Simulation summary

DFT-PBEsol run on anti-CdCl2-type Cs2O (R-3m), +2.4% biaxial strain in the (0001) plane, other dimensions held finished: static dielectric constant = 12.5
DFT-PBEsol run on Ti₂ZrHfN₄ (Pmmm, orthorhombic), +1.6% biaxial strain in the (010) plane finished: density of states within about 0.2 eV of the Fermi level = 0.407 states/eV per atom, energy relative to the unstrained cell = 11.29 meV/atom, mean in-plane stress, positive in tension = 9.822 GPa
DFT-PBE run on L12 Ni₃Pt (Pm-3m, cubic) finished: net magnetic moment = 0.62 μB/atom; vs observed: saturation moment per atom 0.38 μB (Cu3Au type (L1_2), ordered, annealed, ordered; extrapolated to 0 K)
DFT-PBEsol run on WTiCN (P-3m1), +0.75% biaxial strain in the (0001) plane finished: density of states at the Fermi level = 0.687 states/eV per atom, energy relative to the unstrained cell = 1.688 meV/atom, mean in-plane stress, positive in tension = 3.740 GPa
SCC-DFTB (tight binding) run on open-framework Si (Si24) finished: shear modulus (Hill average) = 49.56 GPa, Young's modulus (Hill average) = 124.5 GPa, energy relative to the diamond structure = 129.0 meV/atom, Poisson's ratio (Hill average) = 0.256, Vickers hardness (empirical estimate) = 7.484 GPa; vs observed: Si (Fd-3m): shear modulus 65 GPa, Young's modulus 179 GPa, Vickers hardness 12 GPa; Si (cubic, Fd-3m): Poisson's ratio 0.28
DFT (LDA) run on rock-salt TiN (Fm-3m) finished: elastic constant C44 = 179.6 GPa, Poisson's ratio (Hill average) = 0.230, longitudinal speed of sound in a polycrystal = 10.39 km/s, transverse speed of sound in a polycrystal = 6.151 km/s, elastic Debye temperature = 972.4 K; vs observed: C44 163 GPa (cubic), Poisson's ratio 0.19 (polycrystal, 298 K), longitudinal speed of sound 9.4 km/s (Brillouin scattering), transverse speed of sound 5.72 km/s (Brillouin scattering), Debye temperature 636 K (rock-salt (B1))
PET-OMAD-S (machine-learned potential) run on NbVC₂ (Fd-3m, cubic) finished: shear modulus (Hill average) = 155.9 GPa, Young's modulus (Hill average) = 395.5 GPa, highest zone-centre vibration of the computed cell = 690.8 cm⁻¹, energy relative to the R-3m order = -0.216 meV/atom, Poisson's ratio (Hill average) = 0.268, longitudinal speed of sound in a polycrystal = 8.364 km/s
PBE+U run on MnHgF₅ (P2₁/c, monoclinic) finished: largest spin moment on one atom = 3.840 μB
rev-vdW-DF2 run on Li₂SiO₃ (Cmc2₁, orthorhombic), -1.2% biaxial strain in the (001) plane finished: volume = 9.8 Å³/atom; vs observed: unstrained Li2SiO3 (Cmc21): volume 9.83 Å³/atom (298 K, diffraction)
DFT-PBE run on Ti₃ZrSi₄ (Pm, monoclinic), +2.25% shear strain between [001] and [010] finished: density of states within about 0.2 eV of the Fermi level = 0.315 states/eV per atom, energy relative to the unstrained cell = 3.500 meV/atom, shear stress = 3.219 GPa
GFN1-xTB (tight binding) run on rock-salt InAs, +0.8% uniaxial strain along [110] finished: volume = 19.5 Å³/atom; vs observed: unstrained InAs (F-43m): volume 27.79 Å³/atom (diffraction)
HSE06@PBE run on Al₂PAs (R3m, rhombohedral), -1% biaxial strain in the (0001) plane finished: calculated band gap = 1.96 eV
LAK run on GaScY₆N₈ (P2/m, monoclinic) finished: hole mass (harmonic mean over directions) = 0.432 m_e
MACE-MPA-0 (machine-learned potential) run on BiSbTe₃, two-dimensional crystal finished: formation energy = -0.21 eV/atom
PET-OMat-S+D3(BJ) (machine-learned potential) run on Mo₄WS₁₀ (Cm, monoclinic), +1% biaxial strain in the (100) plane finished: volume = 17.7 Å³/atom
HSE06@PBE run on AlGaAsSb (R3m, rhombohedral), +1% biaxial strain in the (10-10) plane finished: calculated band gap = 0.90 eV